Simulation summary

Task: estimate the rigid-ion Morse (force field) result for scheelite ZrGeO4 ((100)-plane biaxial strain: +0.8%).
Answer: strain-induced change in total energy 1.835 meV/atom and average in-plane stress (tensile positive) 3.410 GPa

Task: estimate the MACE-MPA-0 (machine-learned potential) result for BaBi2Al2O7 (space group R32) (remark: without LO-TO splitting).
Answer: maximum zone-center phonon frequency (no LO-TO splitting) 870 cm-1

Task: estimate the HSE06 hybrid DFT result for BaSrAsI (space group R3m) (in the unit cell of BaSrSbI).
Answer: ⟨dNN⟩ 3.381 Å and mean bond length between the As site and its 6 nearest neighbours 3.276 Å

Q: What does r2SCAN meta-GGA give for LiYAuAl (space group F-43m)?
A: The cell length a is 6.658 Å, the crystal density is 7.197 g cm⁻³ and the ⟨dNN⟩ is 2.883 Å.

Task: estimate the DFT (PBEsol) result for CN (space group Pnnm) ((010)-plane biaxial strain: -4.5%) (remark: without LO-TO splitting).
Answer: maximum zone-center phonon frequency (no LO-TO splitting) 1473 cm-1
When unstrained CN (Pbca) is measured, the highest zone-centre phonon is 2340 cm⁻¹ (20 K, Raman spectroscopy).

Task: estimate the HSE06 hybrid DFT result for La4Pd3O8 (space group I4/mmm) ((001)-plane biaxial strain: +0.8%).
Answer: cell volume per atom 14.8 Å3/atom

Task: estimate the r2SCAN meta-GGA result for B19 VPt (+1.6% strain applied along the [010] axis) (remark: without LO-TO splitting).
Answer: maximum zone-center phonon frequency (no LO-TO splitting) 255 cm-1

Task: estimate the optPBE-vdW result for CaPt2SiGe (space group I4mm).
Answer: calculated electronic band gap 0.00 eV

Q: What does r2SCAN meta-GGA give for BaNiF6 (space group R-3)?
A: The εs is 10.4.

Q: What does DFT-LDA give for Sc2Cl2I3Br (space group P1)?
A: The cell volume per atom is 31.4 Å3/atom.

Task: estimate the optB88-vdW result for NiZrO3 (space group R-3).
Answer: magnetic moment 0.40 μB/atom

Q: What does r2SCAN+rVV10 give for Ge3S5Se (space group Cm) (+3% biaxial strain in (001), no Poisson relaxation) (remark: without LO-TO splitting)?
A: The maximum zone-center phonon frequency (no LO-TO splitting) is 376 cm-1.

Task: estimate the DFT (PBEsol) result for LuGaB2O6 (space group R-3).
Answer: hole effective mass mh* harmonically averaged over directions 1.780 m0, Voigt–Reuss–Hill shear modulus 82.18 GPa, polycrystalline Young's modulus (Hill) 213.5 GPa, elastic modulus C11 353.7 GPa and elastic modulus C12 138.9 GPa

Task: estimate the MACE-MPA-0 (machine-learned potential) result for CaCd3Al (space group I4mm) (pressure: 2 GPa).
Answer: cell volume per atom 23.6 Å3/atom

Q: What does GAM give for YCu4Zn2 (space group I4/mmm)?
A: The electronic DOS in a window of about ±0.4 eV centered on the Fermi energy is 0.449 states/eV per atom.

Q: What does HSE12s give for IrPdCuGa (space group F-43m) (at 2.5 GPa)?
A: The cell volume per atom is 13.3 Å3/atom.